compound & symmetry & case & observed & method & remark & result \\
\hline
titanium molybdenum nitride TiMoN2 & P63/mmc & at 12 gigapascals & - & GGA-PBEsol & - & dilatation ΔV/V -3.333 % \\
CdI2-type iron(II) bromide & - & - & ordered moment = 4.4 μB (CdI2-type, for Fe) & rev-vdW-DF2 & - & N(E) within ~0.4 eV of EF 0.909 states/eV per atom; maximum spin magnetic moment on a single atom 3.440 μB \\
GaS (gallium(II) sulfide) & Fm-3m & - & GaS (P63/mmc): formation enthalpy = -46.4 kcal/mol (298 K, combustion calorimetry) & r²SCAN & doubtful: it includes the strain energy of another functional's geometry & formation energy per atom -0.48 eV atom⁻¹ \\
10H-zinc sulfide & - & - & ZnS (phase not stated): hole mass = 0.58 m_e (300 K, zincblende and wurtzite not distinguished) & PBEsol+D3(BJ) & - & harmonic mean of the directional hole effective masses 0.399 m_0 \\
Si2As3PO14 & P1 & -1% biaxial strain in the (001) plane & - & HSE06@PBE & - & calculated direct band gap 4.824 eV \\
Zn3STe2 & P3m1 & - & - & GGA-PBEsol & - & me* 0.11 m_0 \\
cesium silver chromium chloride Cs2AgCrCl6 & P-3m1 & +1% strain applied along the [11-20] axis & - & GGA-PBE & - & magnetic moment per atom 0.30 Bohr magnetons per atom \\
ZrP2 & P6/mmm & - & ZrP2 (Pnma): volume = 16.69 Å³/atom (diffraction) & GGA-PBEsol & - & atomic volume 15.9 A^3/atom \\
Sr2FeNbO6 (strontium iron niobate) & P4/mmm & - & - & MACE-MPA-0 (machine-learned potential) & - & atomic volume 13.2 A^3/atom \\
TiNbGe2Si2 & C2 & ε_biax = +1.6% in the (100) plane & - & GGA-PBE & - & N(E) within ~0.2 eV of EF 0.317 states/eV per atom; energy relative to the unstrained structure 7.476 meV per atom; average in-plane stress (tensile positive) 4.837 GPa \\
Hf2TiS5Se & - & two-dimensional structure, in the Hf2ZrS5Se lattice & - & GGA-PBEsol & - & harmonic mean of the directional hole effective masses 0.218 m_0 \\
zinc magnesium tungsten oxide Zn2MgWO6 & I4/m & - & - & GGA-PBE & - & atomic volume 11.3 A^3/atom \\
Li2TaNbO6 & R-3 & +2.4% uniaxial strain along [1-100] & - & GGA-PBE & doubtful & me* 0.62 m_0 \\
LaNi2PbSi & I4mm & - & - & r²SCAN & - & formation energy per atom -0.51 eV atom⁻¹ \\
MoSSe & - & two-dimensional structure & - & HSEsol & - & calculated direct band gap 2.006 eV \\
titanium niobium carbide TiNbC2 & P4/mmm & - & - & PET-OMat-S (machine-learned potential) & - & lowest q = 0 optical phonon frequency ν_opt (minus sign if imaginary) 250.1 1/cm \\
titanium niobium chromium carbide TiNbCr2C2 & P4mm & in the TiWCr2C2 lattice & - & GGA-PBEsol & - & ⟨dNN⟩ 1.989 angstrom; average Nb-site bond length (5 nearest neighbors) 2.137 angstrom \\
Ni3Cu3Sn2 & R3m & at 3 GPa & - & PET-OMat-S (machine-learned potential) & - & atomic volume 13.3 A^3/atom \\
BaSrTiSnO6 & P42/mmc & - & - & rigid-ion Morse (force field) & - & VRH shear modulus G 89.13 GPa; VRH Young's modulus 225.5 GPa; highest zone-center phonon frequency of the computed cell 834.1 1/cm; VRH Poisson's ratio 0.265; longitudinal wave speed cL in a polycrystal 6.708 km s⁻¹; transverse elastic wave velocity in the polycrystal 3.793 km s⁻¹ \\
Ti-Ta-Co compound Ti3TaCo8 & R3m & - & - & GGA-PBEsol & - & crystallographic density Dx 9.333 g/cm^3; ⟨dNN⟩ 2.439 angstrom; lattice constant a 4.644 angstrom; lattice constant c 22.75 angstrom; average Ta-site bond length (16 nearest neighbors) 2.760 angstrom \\
cubic pyrochlore calcium pyrotantalate & - & ε_biax = +1.5% in the (111) plane & - & CHGNet 0.3.0 (machine-learned potential) & - & energy relative to the unstrained structure 5.302 meV per atom; average in-plane stress (tensile positive) 4.140 GPa \\
ScCd2NbO6 & P4/mmm & on the lattice of ScCd2VO6 & - & GGA-PBEsol & doubtful & N(E) within ~0.2 eV of EF 0.022 states/eV per atom \\
NiIn4 & Ccce & +2% biaxial strain in the (001) plane, other dimensions held & - & GGA-PBEsol & doubtful: the cell's symmetry or starting geometry may have kept it from a lower structure & N(E) within ~0.4 eV of EF 0.460 states/eV per atom; energy relative to the unstrained structure 8.756 meV per atom; average in-plane stress (tensile positive) 2.040 GPa \\
ZrSn3Te8 & R-3m & - & - & GGA-PBE & - & N(E) within ~0.4 eV of EF 0.604 states/eV per atom \\